Calculations on Pd3Co5 (R3m, #160) (at p = 2.5 GPa) with r2SCAN yield a volume per atom of 12.4 Å3/atom.
With PET-OMAD-S (machine-learned potential), we obtain for AlAgGeS4 (C2, #5) a volume per atom of 21.9 Å3/atom.
Calculations on MnMg6As2 (P-62m, #189) with TM yield a volume per atom of 19.5 Å3/atom.
Calculations on Pb4SnSe2Te3 (R3m) (at 4 GPa) with HSE06 yield a volume per atom of 29.6 Å3/atom.
With PET-OMat-S (machine-learned potential), we obtain for A-type dysprosium sesquioxide a volume per atom of 13.8 Å3/atom. Measurements on Dy2O3 (Ia-3) find a volume of 15.01 Å³/atom (diffraction).
Calculations on hafnium(IV) selenide (HfSe2) (R-3m, #166) with LDA yield a volume per atom of 24.2 Å3/atom.
With r²SCAN-L, we obtain for TaSb (P213) a volume per atom of 20.0 Å3/atom.
Calculations on IrHgF6 (R-3, #148) with SevenNet-0 (machine-learned potential) yield a volume per atom of 15.2 Å3/atom.
With rev-vdW-DF2, we obtain for ZrVS2Se2 (P-3m1, #164) (at p = 1 GPa) a volume per atom of 20.6 Å3/atom.
With r2SCAN, we obtain for Ta4Pd3Pt (Fmm2) a volume per atom of 16.2 Å3/atom.
Calculations on Ti4N3O (Cmmm) with HSE06 yield a volume per atom of 9.4 Å3/atom.
With HSE06+D3(BJ), we obtain for C8H8I4 (P21/c, #14) (uniaxial [010] strain of +2%) a volume per atom of 15.0 Å3/atom.
Calculations on bcc molybdenum ((111) biaxial strain, ε = -0.75%) with spline MEAM (force field) yield a volume per atom of 15.8 Å3/atom. Measurements on unstrained Mo (Im-3m) find a volume of 15.59 Å³/atom (diffraction).
With PBEsol, we obtain for orthorhombic SnPd (uniaxial [010] strain of -1.6%) a volume per atom of 19.0 Å3/atom. In the lab, unstrained SnPd (Pnma) shows a volume of 18.74 Å³/atom (diffraction).
Calculations on Al4N3P (Amm2, #38) with PBEsol yield a volume per atom of 12.6 Å3/atom.
Calculations on Sn2MoZrS8 (C2/m, #12) with r2SCAN yield a volume per atom of 23.3 Å3/atom.
Calculations on HgFe8 (I4/mmm, #139) with r2SCAN yield a volume per atom of 12.8 Å3/atom.
Calculations on Mn2Hf3Si4 (C2/m) with PBEsol yield a volume per atom of 15.0 Å3/atom.
Calculations on Al3NiAg2Mo2 (P4mm, #99) with PBEsol yield a volume per atom of 14.8 Å3/atom.
With vdW-DF3-opt2, we obtain for C7H7BrN2O (P-1) a volume per atom of 10.2 Å3/atom. In experiments on C7H7BrN2O (P-1), the volume is 10.96 Å³/atom (295 K, diffraction).
With r2SCAN, we obtain for Al4CuTi5 (P4/mmm, #123) a volume per atom of 15.6 Å3/atom.
With rev-vdW-DF2, we obtain for Sn3S2Se2Te2 (P3m1, #156) (P3m1 site ordering, fraction of unlike pairs = 33%) a volume per atom of 27.0 Å3/atom.
With rev-vdW-DF2, we obtain for Bi2Se5 (C2/m, #12) a volume per atom of 29.8 Å3/atom.
With LDA, we obtain for Al2Ca2Te5 (P-3m1, #164) a volume per atom of 31.0 Å3/atom.
Calculations on monoclinic sodium nickel dioxide ((001) biaxial strain, ε = +1.5%) with PBEsol yield a volume per atom of 10.0 Å3/atom. Experiment gives unstrained NaNiO2 (C2/m) a volume of 9.98 Å³/atom (diffraction).
With SCAN+rVV10, we obtain for Zn3MgS2Se2 (R3m, #160) (remark: doubtful: the cell isn't fully relaxed) a volume per atom of 21.5 Å3/atom.
With PBEsol, we obtain for RuSb (Pnma, #62) ((010) biaxial strain, ε = +1.6%) a volume per atom of 18.2 Å3/atom. Measurements on unstrained RuSb (Pnma) find a volume of 18.15 Å³/atom (diffraction).
With LDA, we obtain for PdFeNb6 (Pm-3, #200) a volume per atom of 16.0 Å3/atom.
Calculations on Ga5PtRu4 (P4/mmm, #123) with r2SCAN yield a volume per atom of 13.7 Å3/atom.
With AM05, we obtain for Hf2Co2Ag (P4/mbm) a volume per atom of 15.4 Å3/atom.
With r²SCAN+rVV10, we obtain for PtMo2TaSe8 (P2/m, #10) a volume per atom of 21.6 Å3/atom.
With PBEsol, we obtain for IrV7 (I4/mmm, #139) a volume per atom of 12.9 Å3/atom.